{"compound": "ScAu2Al", "space_group": "Fm-3m", "method": "r²SCAN", "volume [Å³/atom]": 17.6}
{"compound": "tetragonal Fe3Ir", "space_group": "P4/mmm", "method": "r²SCAN", "volume [Å³/atom]": 12.7}
{"compound": "orthorhombic ZrTi2Sb", "space_group": "Cmcm", "method": "r²SCAN", "volume [Å³/atom]": 20.0}
{"compound": "ZrCu2Zn", "space_group": "Fm-3m", "method": "r²SCAN", "volume [Å³/atom]": 14.6, "experiment": "volume 14.75 Å³/atom (diffraction)"}
{"compound": "tetragonal TcFeAl", "space_group": "I4mm", "method": "r²SCAN", "volume [Å³/atom]": 13.1}
{"compound": "monoclinic InB3O6", "space_group": "C2", "method": "r²SCAN", "volume [Å³/atom]": 12.0}
{"compound": "orthorhombic ScNiP", "space_group": "Pnma", "method": "r²SCAN", "volume [Å³/atom]": 13.8}
{"compound": "orthorhombic CaEuAgSi3", "space_group": "Fmmm", "method": "r²SCAN", "volume [Å³/atom]": 21.8}
{"compound": "tetragonal Nb2V", "space_group": "I4/mmm", "method": "r²SCAN", "volume [Å³/atom]": 16.8}
{"compound": "MAX-phase Nb2GaC", "method": "r²SCAN", "volume [Å³/atom]": 14.4}
{"compound": "YNiOs", "space_group": "Imma", "method": "r²SCAN", "volume [Å³/atom]": 16.6}
{"compound": "Zr2CuGa3", "space_group": "Cm", "method": "r²SCAN", "volume [Å³/atom]": 16.8}
{"compound": "tetragonal ZrGeSb", "space_group": "P4/nmm", "method": "r²SCAN+rVV10", "volume [Å³/atom]": 21.0}
{"compound": "tetragonal MnAl2Si", "space_group": "P4_2/mnm", "method": "r²SCAN", "volume [Å³/atom]": 15.1}
{"compound": "trigonal HfTaSe4", "space_group": "P3m1", "method": "r²SCAN+rVV10", "volume [Å³/atom]": 24.0}
{"compound": "tetragonal Hf3GeO8", "space_group": "I-42m", "method": "r²SCAN", "volume [Å³/atom]": 10.8}